{"compound": "VSSe", "system": "two-dimensional crystal", "method": "LDA", "spin polarisation near the Fermi level [%]": 1.85}
{"compound": "trigonal Ga5Al3P3As5", "space_group": "#156", "method": "PET-OMAD-S (machine-learned potential)", "lowest optical phonon at the zone centre (negative if imaginary) [cm⁻¹]": 29.98}
{"compound": "monoclinic PdCu5", "space_group": "#12", "system": "(010) biaxial strain, ε = -0.8%", "method": "PBEsol", "theoretical band gap [eV]": 0.00}
{"compound": "hexagonal InBN2", "space_group": "#187", "method": "rev-vdW-DF2", "volume [Å³/atom]": 15.2}
{"compound": "tetragonal CoAgIn5Sn", "space_group": "#99", "system": "at 1.5 gigapascals", "method": "PBEsol", "lattice constant a [Å]": 3.112, "lattice constant c [Å]": 17.25, "density [g/cm³]": 8.544, "mean distance to the nearest neighbour [Å]": 2.902}
{"compound": "monoclinic FeSbS4", "space_group": "#8", "system": "sheared by +4.5% between the [010] and [001] axes", "method": "PBE+D3(BJ)", "mean distance to the nearest neighbour [Å]": 2.448, "shortest distance from Fe to its first shell of neighbours [Å]": 2.304, "longest distance from Fe to its first shell of neighbours [Å]": 2.329}
{"compound": "hexagonal NbMoS4", "space_group": "#187", "method": "r2SCAN", "density of states within about 0.2 eV of the Fermi level [states/eV per atom]": 0.447}
{"compound": "BaBPF10", "space_group": "P-62m", "method": "PBE", "volume [Å³/atom]": 15.5}
{"compound": "hexagonal zinc germanium nitride", "space_group": "#187", "expt.": "ZnGeN2 (Pna21): volume 11.40 Å³/atom (diffraction)", "method": "LDA", "volume [Å³/atom]": 12.4}
{"compound": "hexagonal FeTaS4", "space_group": "#187", "method": "PBE+D3(BJ)", "theoretical band gap [eV]": 0.00}
{"compound": "tetragonal TaSi5Ge6", "space_group": "#115", "system": "at 2 gigapascals", "method": "vdW-DF", "density of states within about 0.4 eV of the Fermi level [states/eV per atom]": 0.307}
{"compound": "trigonal Mg2Cd4Se3Te3", "space_group": "#156", "method": "PET-OMAD-S (machine-learned potential)", "shear modulus (Hill average) [GPa]": 12.95, "Young's modulus (Hill average) [GPa]": 35.26, "elastic constant C11 [GPa]": 60.32, "elastic constant C12 [GPa]": 35.93, "elastic constant C13 [GPa]": 30.26, "elastic constant C33 [GPa]": 68.88}
{"compound": "tetragonal titanium dioxide", "space_group": "#137", "expt.": "TiO2 (anatase, I41/amd): band gap 3.2 eV (bulk value)", "method": "MS2", "theoretical band gap [eV]": 2.91}
{"compound": "monoclinic Ge4SSe2Te", "space_group": "#6", "system": "+2% biaxial strain in (001), no Poisson relaxation", "method": "LDA", "electron effective mass [m_e]": 0.23}
{"compound": "copper", "system": "under uniaxial strain of +2.4% in the [111] direction", "expt.": "unstrained Cu (Fm-3m): volume 11.83 Å³/atom (diffraction)", "method": "revTPSS", "volume [Å³/atom]": 11.4}
{"compound": "orthorhombic mercury thiogallate", "space_group": "#40", "system": "(001) biaxial strain, ε = -1.2%", "expt.": "unstrained HgGa2S4 (I-4): volume 22.21 Å³/atom (diffraction)", "method": "PET-OMAD-S (machine-learned potential)", "volume [Å³/atom]": 22.1}
{"compound": "CsCl-type ruthenium aluminide", "system": "(111) biaxial strain, ε = -1%", "method": "CHGNet 0.3.0 (machine-learned potential)", "energy relative to the unstrained cell [meV/atom]": 1.688, "mean in-plane stress, positive in tension [GPa]": -2.029}
{"compound": "HfZrS4", "system": "two-dimensional crystal, +2.4% uniaxial strain along the shortest lattice vector", "method": "PBEsol", "electron effective mass [m_e]": 0.40}
{"compound": "fluorite-type CoSi2", "space_group": "Fm-3m", "expt.": "a = 5.376 Å (fluorite type), density 4.95 g/cm³ (cubic)", "method": "PBEsol", "lattice constant a [Å]": 5.313, "density [g/cm³]": 5.098, "mean distance to the nearest neighbour [Å]": 2.301}
{"compound": "orthorhombic HfTi7Si8", "space_group": "#47", "system": "under uniaxial strain of +0.8% in the [010] direction", "method": "PBEsol", "density of states within about 0.4 eV of the Fermi level [states/eV per atom]": 0.580, "energy relative to the unstrained cell [meV/atom]": 0.381, "uniaxial stress, positive in tension [GPa]": 1.293}
{"compound": "rhombohedral Ba3ScNiO6", "space_group": "#167", "method": "PBE+U", "theoretical gap between filled and empty bands at the mesh's k-points, which can be wider than the band gap (0 if under 0.1 eV) [eV]": 0.00}
{"compound": "orthorhombic Rb2Ni3S4", "space_group": "#69", "method": "r2SCAN", "formation energy [eV/atom]": -0.89}
{"compound": "AgInCl4", "space_group": "C2/m", "method": "LDA", "lowest optical phonon at the zone centre (negative if imaginary) [cm⁻¹]": 40.73}
{"compound": "orthorhombic TmEu2Sn5", "space_group": "#63", "method": "PBE+U", "formation energy [eV/atom]": -0.56}
{"compound": "cubic CuIn2", "space_group": "#225", "system": "at the lattice parameters of AuIn2", "method": "r2SCAN", "mean distance to the nearest neighbour [Å]": 2.845, "mean distance from the Cu site to its 8 nearest neighbours [Å]": 2.845}
{"compound": "trigonal Al3PAs2", "space_group": "#156", "system": "at the lattice parameters of Ga3PAs2", "method": "GFN1-xTB (tight binding)", "elastic constant C44 [GPa]": 24.42, "Poisson's ratio (Hill average)": 0.235, "longitudinal speed of sound in a polycrystal [km/s]": 5.048, "transverse speed of sound in a polycrystal [km/s]": 2.972, "elastic Debye temperature [K]": 342.4}
{"compound": "tetragonal Sr3Zr2HfO9", "space_group": "#123", "method": "HSE06@PBE", "theoretical smallest direct gap [eV]": 5.633}
{"compound": "Sb4Se3Te3", "system": "sheet, +0.75% uniaxial strain along a shortest lattice vector", "method": "PBE", "electron affinity [eV]": 4.70}
{"compound": "monoclinic InGaScAlO6", "space_group": "#8", "system": "(001) biaxial strain, ε = +1.5%", "method": "PBE", "volume [Å³/atom]": 12.5}
{"compound": "tetragonal Zr2N2O", "space_group": "#139", "system": "at 1.5 gigapascals", "method": "PET-MAD-S 1.6 (machine-learned potential)", "lowest optical phonon at the zone centre (negative if imaginary) [cm⁻¹]": 151.7}
{"compound": "ScAl3O6", "space_group": "R3", "method": "BLYP", "electron effective mass [m_e]": 2.98}
{"compound": "tetragonal GdCoAgB2", "space_group": "#119", "method": "PET-OMat-S (machine-learned potential)", "remark": "without LO-TO splitting", "highest zone-center phonon [cm-1]": 632}